Calculated properties

| crystal | space group | case | experiment | theory | remark | result |
|---|---|---|---|---|---|---|
| Os2Fe4GaSn | Amm2 | +1.2% biaxial strain in the (010) plane | - | PBEsol | - | lattice constant a 4.327 Å; lattice constant b 5.295 Å; lattice constant c 9.444 Å; density 12.16 g/cm³; mean distance to the nearest neighbour 2.534 Å; shortest distance from Os to its first shell of neighbours 2.578 Å |
| C12H10CuN12 | P-1 | -1.5% biaxial strain in the (001) plane | - | HSE06+D3(BJ) | - | magnetic moment 0.03 μB/atom |
| Ag4CuIn | F-43m | - | - | PBEsol | - | formation energy 0.23 eV/atom |
| CeReIn5 | P4/mmm | - | - | r2SCAN | - | reflectance at 589 nm 52.25 %; refractive index at 589 nm 3.096; extinction coefficient at 589 nm 3.026; refractive index at 193 nm 1.152; extinction coefficient at 193 nm 2.559 |
| elpasolite Cs2NaYbCl6 | - | +1.2% biaxial strain in the (001) plane | - | r2SCAN | - | electron effective mass 1.26 m_e |
| half-Heusler TbNiBi | - | - | - | MACE-MPA-0 (machine-learned potential) | - | volume 22.9 Å³/atom |
| AcCd2BiO6 | R3 | R3 order with 40% unlike pairs | - | PBEsol | - | formation energy -1.62 eV/atom |
| Ta7In | Cmmm | at 9 GPa | - | HSE06 | - | theoretical band gap 0.00 eV |
| barium yttrium tantalate | P4/mmm | - | - | r2SCAN | doubtful | electron effective mass 0.51 m_e |
| NaBa4Ta3O12 | Im-3m | +3% shear strain between [110] and [001] | - | r²SCAN+rVV10 | doubtful: the result may have an error that comes from the set-up or the analysis | hole mass (harmonic mean over directions) 1.100 m_e |
| NO2 | P-1 | at 4.5 GPa | NO2 (ionic nitrosonium nitrate, orthorhombic, Pna21): bulk modulus = 45.2 GPa (298 K, Birch-Murnaghan fit, extrapolated to zero pressure, X-ray diffraction compression) | rVV10 | - | bulk modulus 41 GPa |
| Fr3CuAg2Bi2 | C2/m | C2/m order with 33% unlike pairs | - | PET-MAD-S 1.6 (machine-learned potential) | - | formation energy -0.22 eV/atom |
| Ba2Pt3CuSn4 | P-4m2 | +4.5% uniaxial strain along [001] | - | r²SCAN+SOC | - | density of states within about 0.2 eV of the Fermi level 0.492 states/eV per atom |
| Sc5Pt4Hg | P4/mmm | - | - | MS-PBEl | doubtful: it includes the strain energy of another functional's geometry | formation energy -1.13 eV/atom |
| ScOs2 | Fd-3m | - | - | MACE-MPA-0 (machine-learned potential) | - | shear modulus (Hill average) 94.58 GPa; Young's modulus (Hill average) 252.3 GPa; elastic constant C11 372.1 GPa; elastic constant C12 193.2 GPa; elastic constant C44 98.15 GPa; Poisson's ratio (Hill average) 0.334 |
| TiNi3Si2 | C2/m | on the lattice of ZrNi3Si2 | - | HSE06 | - | density of states within about 0.4 eV of the Fermi level 0.429 states/eV per atom |
| VIrRhCo | Pmmm | - | - | HSE06 | - | volume 12.5 Å³/atom |
| VMnIrRh | Pmmm | +4.5% biaxial strain in the (001) plane | - | PBEsol | doubtful | lattice constant a 3.786 Å; lattice constant b 3.938 Å; lattice constant c 3.614 Å; density 12.36 g/cm³; mean distance to the nearest neighbour 2.617 Å; shortest distance from Mn to its first shell of neighbours 2.617 Å |
| potassium trisulfide | Cmc2_1 | +2.4% uniaxial strain along [100], other dimensions held | - | PBEsol | - | mean distance to the nearest neighbour 2.510 Å; shortest distance from K to its first shell of neighbours 3.094 Å; longest distance from K to its first shell of neighbours 3.586 Å |
| C2H8BrN | C2/m | - | - | r²SCAN+D3(BJ) | - | formation energy -0.36 eV/atom |
| RuIrNi3Al5 | P4mm | +2% biaxial strain in the (001) plane | - | r2SCAN | - | density of states within about 0.2 eV of the Fermi level 0.346 states/eV per atom; mean in-plane stress, positive in tension 4.285 GPa |
| Ru2SiGe | P2_1 | - | RuSi0.5Ge0.5 (alloy, P213): band gap = 0.2 eV (electrical transport) | HISS | - | theoretical smallest direct gap 1.035 eV |
| SrCuMnGe2 | I-4m2 | +2% uniaxial strain along [001] | - | PBEsol | - | energy relative to the unstrained cell 1.690 meV/atom; uniaxial stress, positive in tension 1.599 GPa |
| D03 triiron aluminide | - | - | ordered moment = 1.46 μB (D03, for Fe, 298 K, A site, neutron diffraction) | PBEsol+SOC | - | density of states within about 0.2 eV of the Fermi level 0.878 states/eV per atom; largest spin moment on one atom 2.334 μB; largest orbital moment on one atom, in size 0.063 μB |
| Ru5Pt3 | C2/m | - | - | PBEsol | - | volume 13.9 Å³/atom |
| GdCdAsO | P4/nmm | - | - | PBEsol+SOC | - | magnetic moment 1.74 μB/atom |
| W2N3Br3 | Pm | on the lattice of W2N3I3 | - | r²SCAN+rVV10 | - | density of states within about 0.2 eV of the Fermi level 0.389 states/eV per atom |
| Hf2ZrS5Se | P3m1 | - | - | N12-SX | - | onset of strong absorption (10 per μm) 2.597 eV; reflectance at 589 nm 28.33 %; refractive index at 589 nm 3.276; extinction coefficient at 589 nm 0.003; refractive index at 193 nm 2.671; extinction coefficient at 193 nm 1.719 |
| TaNbSbO7F | Amm2 | - | - | PBEsol | - | volume 12.0 Å³/atom |
| YLu2TaO7 | Cmcm | +2.25% biaxial strain in the (001) plane, other dimensions held | - | HSE06 | - | theoretical smallest direct gap 5.080 eV; energy relative to the unstrained cell 14.71 meV/atom; mean in-plane stress, positive in tension 7.995 GPa |
| B2 CoFe | Pm-3m | +1.6% uniaxial strain along [001] | unstrained CoFe (Pm-3m): volume = 11.66 Å³/atom (diffraction) | PBEsol | - | volume 11.0 Å³/atom |
| MnC18N5H16O4 | P-1 | - | - | rev-vdW-DF2 | - | largest spin moment on one atom 3.483 μB |